DFT results

At the PBEsol level, the (110) surface of HgRu2Si [P4/mmm, No. 123] (4.1 Å thick film) shows a WF of 4.74 eV.
At the PBEsol level, the (11-20) surface of C3Hf2NTi2 [R-3m, No. 166] (4.7 Å thick film) shows a WF of 3.80 eV.
According to PBE, a (110) slab of HgNi2Si (roughly 8 angstroms thick, using the ordered phase's crystallographic axes, outermost mercury atoms replaced by zinc) has a WF of 4.55 eV.
At the r2SCAN level, the (11-20) surface of CuAl [R-3m] (4.1 Å film) shows a WF of 4.63 eV.
At the r2SCAN+rVV10 level, a (100) slab of Ga5W2 (thickness of about 14 Å, with substitution of the outermost Ga by Ge) shows a WF of 4.62 eV.
At the PBE level, the (100) surface of LaScSi [I4/mmm, No. 139] (8.7 Å thick film) shows a WF of 2.97 eV.
At the PBEsol level, the (001) surface of Hf2N3Ti [I4/mmm, No. 139] (13.5 Å thick film) shows a WF of 2.49 eV.
At the PBEsol level, the (11-20) surface of CuZn [R-3m] (6.6 Å film) shows a WF of 4.34 eV.
At the r2SCAN level, the (110) surface of LiIrGa2 [Fm-3m] (10.6 Å film) shows a WF of 4.39 eV.
At the PBE level, the (110) surface of ZnPb [Pm-3m] (10.4 Å film) shows a WF of 3.94 eV.
According to LDA, a (0001) slab of tantalum digermanide (thickness of about 9 Å, with substitution of the outermost Ge by Al) has a WF of 4.39 eV.
At the WC level, the (100) surface of AuPtSn8 [C222, No. 21] (9.7 Å thick film) (remark: doubtful: the cells may differ in a second way, such as a distortion that only some of them made, so their differences needn't come from the stated change) shows a WF of 4.25 eV.
At the PW91 level, the (100) surface of Sc3CoC4 [Immm] (5.1 Å film) shows a WF of 3.37 eV.
At the r2SCAN level, a (110) slab of tantalum carbide (~8 Å thick) shows a WF of 4.18 eV.
At the rSCAN level, a (100) slab of ordered Ti0.5Zr0.5 (~8 Å thick ({11-20} of the parent hexagonal lattice), outermost Ti replaced by Nb) shows a WF of 3.53 eV.
At the PBE+D3(BJ) level, a 2D form of NbSSe [P-3m1, No. 164] (4-layer-thick film) shows a WF of 5.61 eV.
At the PBEsol level, the (0001) surface of IrMn3 [P6_3/mmc, No. 194] (6.0 Å thick film) (remark: doubtful) shows a WF of 5.13 eV.
At the optB86b-vdW level, a (010) slab of sodium superoxide (~8 Å thick) shows a WF of 4.91 eV.
At the LDA level, a 2D form of HfS4V [P2/m, No. 10] (2-layer-thick film) shows a WF of 5.99 eV.
According to optB88-vdW, Y replacing Ta (Y(Ta)) in a sheet of tantalum diselenide (with 25% yttrium) has a WF of 5.76 eV.
According to PBE, the (111) surface of Cu2Ni [Fm-3m, No. 225] (15.9 Å thick film) has a WF of 4.99 eV.
According to rev-vdW-DF2, the (10-10) surface of AuZn [P6_3/mmc, No. 194] (10.2 Å thick film) has a WF of 4.47 eV.
At the LDA level, the (11-20) surface of L11 CuNi [R-3m, No. 166] (3.7 Å thick film) shows a WF of 4.89 eV.
At the PBE level, the (001) surface of cubic platinum dibismuthide (13.7 Å thick film) shows a WF of 4.07 eV.
According to RPBE, the (001) surface of rutile VO2 [P42/mnm] (7.1 Å film) has a WF of 4.74 eV. Experiment gives VO2 (P21/c) a work function of 4.81 eV.
According to PBEsol, a (11-20) slab of thallium bismuth telluride (~11 Å thick) (remark: doubtful) has a WF of 4.30 eV.
At the revPBE level, the (111) surface of palladium [Fm-3m, No. 225] (18.2 Å thick film) shows a WF of 4.89 eV. Measurements on it find a work function of 5.44 eV ((111) face).
At the PBE level, the (10-10) surface of diniobium carbide [P-3m1, No. 164] (10.9 Å thick film) shows a WF of 3.29 eV.
At the PBEsol level, the (11-20) surface of dinickel germanide [P6_3/mmc, No. 194] (6.0 Å thick film) shows a WF of 4.91 eV.
According to LDA, the (11-20) surface of WC-type niobium nitride [P-6m2, No. 187] (7.3 Å thick film) has a WF of 4.33 eV. In the lab, NbN (phase not stated) shows a work function of 3.92 eV.
At the PBE level, the (100) surface of Hf3Ge2 [P4/mbm] (14.2 Å film) shows a WF of 3.87 eV.
At the LDA level, the (110) surface of bcc tantalum (18.6 Å thick film) shows a WF of 4.99 eV. In the lab, it shows a work function of 4.8 eV (bcc, single crystal, (110) face, thermionic emission).